MnPt5Ag2 (I4/mmm) by r²SCAN → worst-axis ρ0λ 26.7 ×10⁻¹⁶ Ω m², charge-current spin polarization Pj 25 %
LaAgIn3 (I4mm) by r²SCAN → spectral reflectance R(λ) at 450 nm 60 %, spectral reflectance R(λ) at 550 nm 59 %, spectral reflectance R(λ) at 633 nm 59 %, spectral reflectance R(λ) at 650 nm 60 %
K4PaNp3S8 (R-3m) by r2SCAN+rVV10 → μ_0M_s 0.38 T, degree of spin polarisation at the Fermi energy 100 %
BaY2Mg9 (R-3m) by r²SCAN → closest Mg–Mg contact distance 3.01 Å, first-neighbor distance r(Y–Mg) 3.43 Å, first-neighbor distance r(Ba–Mg) 3.57 Å
Er2Ru3Ge5 (Ibam) by r²SCAN → CIE L* 73, CIELAB a* -2, b* value 0.00, chroma (C*ab) 2
KCuTe (P63/mmc) by r2SCAN+rVV10 → Te 5p orbital occupancy per atom 5.0, tellurium 5p band centre (filled states only, valence band top at zero) -3.13 eV
SrLaAgAu (Amm2) by r²SCAN → formation energy per atom -0.55 eV/atom
Au2GeBi2 (P-1) by r²SCAN → intraband plasma frequency 4.46 eV, root-mean-square Fermi velocity 6.89 ×10⁵ m/s, ρλ 18.3 ×10⁻¹⁶ Ω m², minimum plasma frequency 3.87 eV, plasma frequency along the direction where it is highest 5.19 eV, resistivity–mean free path product along the best axis 14.1 ×10⁻¹⁶ Ω m²
C8H24Cl6N2Re (Fm-3m) by r2SCAN+rVV10 → average volume per atom 13.0 Å3/atom [experimental value: volume 12.67 Å³/atom (diffraction)]
Ba2SrPt2 (P4/mbm) by r²SCAN → average imaginary part of the interband relative permittivity (800–2500 nm) 19
Mg8Au2Sn (Cm) by r²SCAN → real part of the relative permittivity at 633 nm -15, imaginary dielectric function ε2(633 nm) 29
Pd4PtAu4 (I4/mmm) by r²SCAN → real part of the relative permittivity at 633 nm -11, imaginary dielectric function ε2(633 nm) 17
TaNiRhIr (Pmmm) by r²SCAN → worst-axis ρ0λ 21.7 ×10⁻¹⁶ Ω m², charge-current spin polarization Pj -30 %
C24H38Cu4I6N4O4 (P-1) by r2SCAN+rVV10 → first-neighbor distance r(N–H) 1.03 Å, first-neighbor distance r(H–C) 1.08 Å, first-neighbor distance r(N–C) 1.35 Å, closest C–C contact distance 1.38 Å, first-neighbor distance r(C–O) 1.42 Å, first-neighbor distance r(N–Cu) 1.96 Å
BaAs2O6 (P-31m) by r²SCAN → me* 0.49 m₀
Ti3Fe2Ni (P4/mmm) by r²SCAN → spectral reflectance R(λ) at 450 nm 48 %, spectral reflectance R(λ) at 550 nm 49 %, spectral reflectance R(λ) at 633 nm 53 %, spectral reflectance R(λ) at 650 nm 54 %